First-principles data

Experiment gives Tl3AsSe3 (R3m) a volume of 28.50 Å³/atom (diffraction). thallium arsenic selenide (Tl3AsSe3) [R3m, no. 160] was studied in DFT-HSE06, where its cell volume per atom equals 30.9 Å³/atom.

α-KNO3 [Pnma] was studied in B3LYP, where its theoretical energy gap equals 5.28 eV.

Experimentally, Yb (α) has a Debye temperature of 118 K (0 K, from elastic constants). Within DFT-HSE06, ytterbium (Yb) [Fm-3m, no. 225] is found to have a Debye temperature of 93.4 K.

Experiment gives Cu2ZnSnS4 (I-4) a volume of 20.02 Å³/atom (293 K, diffraction). Within DFT-PBE, CZTS (Cu2ZnSnS4) [I-4, no. 82] is found to have a cell volume per atom of 20.5 Å³/atom.

Within revPBE+D3, manganese bismuth telluride (Bi2MnTe4) [R-3m, no. 166] (remark: D3 may have made this false; without LO-TO splitting) is found to have a highest-frequency Γ mode without LO–TO splitting of 156 cm⁻¹.

half-Heusler HfCoSb was studied in HSEsol, where its cell volume per atom equals 17.6 Å³/atom.

Measurements on PtS (P42/mmc) find a volume of 18.36 Å³/atom (diffraction). Within OFR2, cooperite (platinum(II) sulfide) is found to have a cell volume per atom of 18.5 Å³/atom.

As measured, Na3Sb (P63/mmc) has a volume of 29.48 Å³/atom (diffraction). Na3As-type sodium antimonide was studied in vdW-DF-cx, where its cell volume per atom equals 29.7 Å³/atom.

Experimentally, LaCuO2 (R-3m) has a highest zone-centre phonon of 652 cm⁻¹ (3-layer polytype, powder, Raman). 3R-LaCuO2 was studied in MS2 (remark: without LO-TO splitting), where its highest-frequency Γ mode without LO–TO splitting equals 649 cm⁻¹.

In the lab, K2EuSiSe5 (P21/c) shows a volume of 28.44 Å³/atom (171 K, diffraction). Within B3LYP, K2EuSiSe5 [P21/c, no. 14] is found to have a cell volume per atom of 31.7 Å³/atom.

In the lab, Er (P63/mmc) shows a = 3.56, c = 5.59 Å (hexagonal). Within revPBE, Er [P63/mmc] is found to have a length of lattice vector a of 3.619 Å and a c lattice constant of 5.620 Å.

Within r2SCAN+rVV10, C14 TiCr2 [P63/mmc] is found to have a ΔH_f of 0.09 eV per atom.

orthorhombic LaInO3 [Pnma] was studied in vdW-DF2, where its theoretical energy gap equals 2.41 eV.

As measured, ThO2 (Fm-3m) has a C44 of 79.7 GPa (fluorite, single crystal, 300 K, ultrasonic pulse-echo). thorium dioxide (ThO2) [Fm-3m, no. 225] was studied in SCAN, where its C33 equals 376 GPa, its C44 equals 79.9 GPa and its C66 equals 79.9 GPa.

As measured, PbCl2 (Pnma) has a = 7.608, b = 4.525, c = 9.03 Å (diffraction, on the paper's own axes). cotunnite (lead chloride) [Pnma, no. 62] was studied in MS2, where its length of lattice vector a equals 7.636 Å, its b-axis length equals 4.526 Å and its c lattice constant equals 9.171 Å.

Experimentally, NbC (Fm-3m) has a Debye temperature of 761 K (calorimetric, per gram-atom of alloy, low-temperature heat capacity). Within r2SCAN+D4, rock-salt niobium carbide is found to have a longitudinal velocity of sound of 8.83 km s⁻¹, a shear wave velocity of 5.29 km s⁻¹ and a Debye temperature of 776 K.